Compound  Symmetry  System  Theory  Calculated widest gap near the Fermi level [eV]  Calculated gap between filled and empty levels [eV]  measured
Sc$_{3}$GaAl$_{2}$N$_{6}$  Cm, #8  -  PBEsol  2.112  2.112  -
CsCuSe$_{4}$  P2$_{1}$2$_{1}$2$_{1}$, #19  V$_\text{Cu}^{×}$, calculated in a cell of 48 atoms  r2SCAN  0.731  0.000  -
ScInGaN$_{3}$  Cc, #9  -  r2SCAN+D3(BJ)  2.574  2.574  -
indium monotelluride  C2/m, #12  Sn$_\text{In}$ (site 2 of 3), site fraction 1/18  PBEsol+D3(BJ)  0.259  0.000  undoped InTe (tetragonal TlSe-type, I4/mcm): band gap = 0.4 eV (77 K, scanning tunnelling spectroscopy)